{"formula": "SrCu₂Ga", "sg": "No. 166", "xc": "PBEsol", "lattice parameter a [Å]": 4.2143, "unit-cell parameter c [Å]": 15.8066, "measured": "a = 4.271, c = 15.925 Å (diffraction)"}
{"formula": "Ca-substituted wurtzite ZnO (25% cation-site substitution)", "case": "(0001) film, +1% biaxial strain, one Zn₃₆Ca₁₂O₄₈ SQS", "xc": "r²SCAN+rVV10", "remark": "not checked against measurements", "lattice parameter a [Å]": 3.404, "c lattice parameter [Å]": 5.125}
{"formula": "K₂Cu₅Te₅", "sg": "No. 63", "case": "axes labelled in order of increasing length, a to c", "xc": "r2SCAN", "remark": "without dispersion, so weakly bound layers or chains may lie too far apart", "lattice parameter a [Å]": 4.103, "b-axis lattice constant [Å]": 16.072, "unit-cell parameter c [Å]": 18.867}
{"formula": "layered hexagonal AlN co-doped with 12.5 cat% Zn and 12.5 cat% Zr, held flat", "case": "σ = 0, single SQS configuration, Al₃₆Zn₆Zr₆N₄₈", "xc": "PBEsol", "remark": "not checked against measurements", "lattice parameter a [Å]": 3.373, "c lattice parameter [Å]": 4.306}
{"formula": "Y-substituted wurtzite GaN (25% cation-site substitution)", "case": "σ = 0, single SQS configuration, Ga₃₆Y₁₂N₄₈", "xc": "HSE06", "remark": "not checked against measurements", "lattice parameter a [Å]": 3.348, "c lattice parameter [Å]": 5.272}
{"formula": "LiAuSn", "sg": "No. 194", "xc": "r2SCAN", "lattice parameter a [Å]": 4.703, "unit-cell parameter c [Å]": 6.063, "measured": "a = 4.671, c = 6.037 Å (diffraction)"}
{"formula": "polar Pca2₁ phase of ZrO₂ with 6.25 cat.% Sc and compensating vacancies on 1.56% of O sites", "case": "(001) film, 0% biaxial strain, one Zr₃₀Sc₂O₆₃ SQS", "xc": "r²SCAN+rVV10", "remark": "not checked against measurements", "lattice parameter a [Å]": 5.260, "unit-cell parameter b [Å]": 5.060, "c lattice parameter [Å]": 5.094}
{"formula": "polar orthorhombic HfO₂ (space group 29) with a cation-site Ce fraction of 3.12%", "case": "σ = 0, single SQS configuration, Hf₃₁CeO₆₄", "xc": "r2SCAN", "lattice parameter a [Å]": 5.257, "unit-cell parameter b [Å]": 5.044, "c lattice parameter [Å]": 5.074}